Computed values

1. rock-salt LaN (Fm3̄m): PBE+D4 cell volume per atom 18.5 Å3/atom [expt.: volume = 18.50 Å³/atom (diffraction)]
2. ordered PbHf₀.₅Ti₀.₅O₃ (Fm3̄m), uniaxial [110] strain of +2.4%: DFT (r2SCAN) cell volume per atom 13.2 Å3/atom
3. Sc₂MgHfO₆ (R3̄), pressurized to 3 GPa: DFT (r2SCAN) cell volume per atom 11.8 Å3/atom
4. AuIn2 (Fm-3m): DFT-LDA cell volume per atom 22.6 Å3/atom [expt.: volume = 22.91 Å³/atom (diffraction)]
5. ordered Cd₀.₅Zn₀.₅O (P3m1), (0001)-plane biaxial strain: -1.5%: PET-OMAD-S+D3(BJ) (machine-learned potential) cell volume per atom 13.3 Å3/atom
6. WMoSe2Te2 (P3m1): rev-vdW-DF2 cell volume per atom 22.9 Å3/atom
7. Y₆Cr₂PtAu₉ (R3̄): DFT (PBE) cell volume per atom 21.2 Å3/atom
8. Ge₂ZrSiO₆ (P4/mmm): DFT-LDA cell volume per atom 11.4 Å3/atom
9. marcasite-type RuP₂ (Pnnm): PET-MAD-S 1.6 (machine-learned potential) cell volume per atom 14.6 Å3/atom [expt.: volume = 14.42 Å³/atom (diffraction)]
10. ZnCd3Te4 (P-43m): MACE-MPA-0 (machine-learned potential) cell volume per atom 34.9 Å3/atom
11. ordered Ge₀.₅Sn₀.₅O₂ (P4̄m2): revPBE cell volume per atom 11.5 Å3/atom
12. ordered NiSi₀.₇₅Ge₀.₂₅ (Pm), uniaxial [100] strain of +3%: PET-MAD-S 1.6 (machine-learned potential) cell volume per atom 12.3 Å3/atom
13. In₅GaN₆ (Cm), uniaxial [001] strain of +1.6%: DFT-LDA cell volume per atom 14.4 Å3/atom
14. ordered Mg₀.₅Cd₀.₅S (P3m1): DFT (PBE) cell volume per atom 24.5 Å3/atom
15. Au2SnSe3 (Imm2): DFT (PBEsol) cell volume per atom 26.6 Å3/atom
16. Ba₂LaTaO₆ (R3̄): r2SCAN+rVV10 cell volume per atom 16.0 Å3/atom